Compound; Symmetry; System; Method; Remark; Result; experiment
Cd; Fm3̄m; (111) face, film thickness 22.7 Å; GGA-PBEsol; -; work function φ 4.1 eV; Cd (P63/mmc): work function 4.1 eV (value at 0 K)
CSTi₂; P6₃/mmc; (112̄0) face, film thickness 6.3 Å; GGA-PBEsol; -; work function φ 3.9 eV; -
MnSe₂Zn; P3m1; (112̄0) face, film thickness 4.0 Å; GGA-PBEsol; -; surface energy 0.4 J/m2; -
ordered Hf₀.₅Zr₀.₅GeO₄; C2; neutral hafnium-on-germanium antisite defect (site 1 of 2), 24-atom supercell, referenced to the pure elements; SevenNet-l3i5 (machine-learned potential); -; E_f -5.1 eV; -
AsGa₃P₂; P3m1; neutral arsenic-on-phosphorus antisite defect (site 1 of 2), 24-atom supercell, referenced to the pure elements; PET-OMat-S (machine-learned potential); -; E_f 0.2 eV; -
zircon-type O₄SiZr; -; (110) face, film thickness 9.3 Å; DFT-LDA; -; surface energy 1.5 J/m2; -
ordered MoSi₀.₅Ge₁.₅; Pmc2₁; -; vdW-DF; -; electronic DOS in a window of about ±0.4 eV centered on the Fermi energy 0.129 states/eV per atom; -
vacancy-ordered double perovskite Br₆K₂Pt; -; (111) face, film thickness 6.1 Å; r2SCAN+rVV10; doubtful: it includes the strain energy of another functional's geometry; surface energy 0.1 J/m2; -
rutile-type F₂Mn; -; -; RPBE; -; largest local magnetic moment (spin contribution) 4.589 μ_B; ordered moment 5.12 μB (for Mn, neutron powder diffraction)
ordered GaSe₀.₅S₀.₅; P3m1; -; HSE06@PBE; -; "calculated max. energy gap near E_F 1.882 eV; calculated energy of the lowest unoccupied state relative to the highest occupied state 1.882 eV"; -
ordered PbHf₀.₂₅Zr₀.₂₅Ti₀.₅O₃; I4mm; -; GGA-PBEsol; -; enthalpy of formation -2.5 eV/atom; -
ordered InSe₀.₇₅S₀.₂₅; Cm; -; PBE+D3(BJ); -; mean atomic volume 29 Å³ per atom; -
HfZrSi2O8; Pm; neutral Si vacancy (site 2 of 2), 24-atom cell; GGA-PBE; doubtful; total magnetic moment per cell 4 μ_B; -
bcc Au; -; (110) face, film thickness 11.5 Å; GGA-PBE; -; work function φ 5.1 eV; Au (fcc, Fm-3m): work function 5.37 eV ((110) face)
Sr2CuO3; Immm; (001) surface, 12.5 Å film; GGA-PBE; -; work function φ 2.0 eV; -
AgCu4Al5; Cm; -; EAM (force field); "doubtful: it relaxed to a cell whose proportions differ from the given one's by over 8%; without LO-TO splitting"; highest optical phonon frequency at Γ 304 1/cm; -